First-principles data

| Compound | Symmetry | Case | Functional | Remark | Result | experiment |
|---|---|---|---|---|---|---|
| TaIrZn | P63/mmc | - | PBE | - | average volume per atom 15 Å³/atom | - |
| Ba2Mn3O8 | C2/m, No. 12 | - | r2SCAN | - | crystallographic density Dx 5.37 g cm⁻³; energy relative to competing phases 78 meV/atom; E_coh 5.21 eV/atom | - |
| RbSr2Ta3O10 | P4/mmm | - | r2SCAN | - | formation energy per atom -3.2 eV/atom | - |
| Mn3FeGaCrO8 | R3m, No. 160 | - | r²SCAN+U | - | average volume per atom 11 Å³/atom | - |
| Cs2LiAlF6 | R-3m, No. 166 | - | r2SCAN | - | crystallographic density Dx 4.46 g cm⁻³; energy relative to competing phases 20 meV/atom; E_coh 4.62 eV/atom | - |
| Sc2SnF8 | Cmcm | - | r²SCAN+rVV10 | - | bulk modulus B 84 GPa | - |
| NiCoPt2O6 | Cmmm, No. 65 | - | r²SCAN+U | - | highest magnetic moment on any atom 2.63 μ_B; magnetisation μ0M 0.00 T; energetic preference for ferromagnetism over the lowest-lying alternative ordering -4 meV per magnetic atom | - |
| Hf3Zr3N | R3, No. 146 | - | r2SCAN | - | magnetization M 0.0 μB per atom | - |
| KGaCl4 (potassium tetrachlorogallate) | I-4, No. 82 | - | r²SCAN+rVV10 | - | formation energy per atom -1.8 eV/atom | - |
| anticotunnite magnesium silicide | - | - | LAK | - | average volume per atom 19 Å³/atom | Mg2Si (Fm-3m): volume 21.22 Å³/atom (diffraction) |
| matlockite-type strontium fluoroiodide | - | - | HSE06+D3 | - | average volume per atom 25 Å³/atom | - |
| CsSnI3 (cesium tin iodide) | R-3m, No. 166 | - | r²SCAN+rVV10 | - | formation energy per atom -1.0 eV/atom | - |
| Cs3YF6 | R-3c | - | r2SCAN | - | average volume per atom 25 Å³/atom | Cs3YF6 (I4/mmm): volume 23.21 Å³/atom (diffraction) |
| MgSbSe2Br | C2/m, No. 12 | - | rev-vdW-DF2 | - | crystallographic density Dx 4.89 g cm⁻³; energy relative to competing phases 2 meV/atom | - |
| Cs4CdBi2 | P42/mnm | - | r²SCAN+rVV10 | - | magnetization M 0.0 μB per atom | - |
| LaCo2Al3 | P6/mmm, No. 191 | - | r2SCAN | - | crystallographic density Dx 5.53 g cm⁻³; E_coh 4.38 eV/atom; D(EF) 0.50 per eV per atom | - |
| NiVO4 | C2/c, No. 15 | - | r2SCAN | - | highest magnetic moment on any atom 0.89 μ_B; magnetisation μ0M 0.00 T; energetic preference for ferromagnetism over the lowest-lying alternative ordering -2 meV per magnetic atom | - |
| Ti(PO4)Cl | P4/nmm, No. 129 | - | r²SCAN+rVV10 | - | crystallographic density Dx 2.94 g cm⁻³; energy relative to competing phases 9 meV/atom; E_coh 5.67 eV/atom | - |
| La2HfTiO6 | P2_1/c, No. 14 | - | r2SCAN | - | calculated smallest direct band-gap energy Eg,dir 0.64 eV | - |
| Rb2NiMnBr6 | P4/mbm, No. 127 | species: Br | r²SCAN+U+rVV10 | - | energy required to release solid Br 1.04 eV per Br atom; mass fraction released as Br in the first step 20.9 % | - |
| 4H-silicon carbide | - | - | r²SCANh | - | formation energy per atom -0.3 eV/atom | formation enthalpy -66.6 kJ/mol (4H) |
| CrBr3 | R-3 | - | r²SCAN+rVV10 | - | crystallographic density Dx 4.58 g cm⁻³; energy relative to competing phases -254 meV/atom; E_coh 3.13 eV/atom | density 4.68 g/cm³ (hexagonal, 298 K), cohesive energy 2.94 eV per atom (heats of formation) |
| CeCoC2 | Cc | - | r2SCAN | - | crystallographic density Dx 7.25 g cm⁻³; energy relative to competing phases -95 meV/atom; E_coh 6.31 eV/atom; D(EF) 0.65 per eV per atom | - |
| MnVO3(PO4) | P1, No. 1 | - | r²SCAN+U | - | average volume per atom 11 Å³/atom | - |
| CsCuMo2O8 | P-3m1, No. 164 | - | r2SCAN | the magnetic order is undecided | magnetization M 0.2 μB per atom | - |
| olivine lithium manganese arsenate | - | - | r²SCAN+U | - | highest magnetic moment on any atom 4.24 μ_B; magnetisation μ0M 0.00 T; energetic preference for ferromagnetism over the lowest-lying alternative ordering -14 meV per magnetic atom | - |
| LuAlSe3 | Pnma, No. 62 | gap: HSE06, wavelength: 589, thickness: 500 | r²SCAN+rVV10 with independent particles and HSE06's gap, at long wavelengths | - | static refractive index in the independent-particle approximation 2.35; static birefringence Δn (IPA) 0.070 | - |
| γ'-molybdenum monocarbide | - | - | r2SCAN | - | formation energy per atom 0.1 eV/atom | MoC (phase not stated): formation enthalpy -8.368 kJ/mol (298 K) |
| La2Fe2P2N | C2/m | - | r2SCAN | - | formation energy per atom -1.1 eV/atom | - |
| CuFe2O2F4 | P42/mnm | - | r²SCAN+rVV10 | - | formation energy per atom -2.0 eV/atom | - |
| chalcopyrite cadmium silicon phosphide | - | - | DD-RSH-CAM with spin-orbit coupling | - | calculated DD-RSH-CAM minimum direct gap minus fundamental gap 0.00 eV | - |
| La2NiVO6 | P6_3/mmc, No. 194 | - | r²SCAN+rVV10 | - | magnetization M 0.3 μB per atom | - |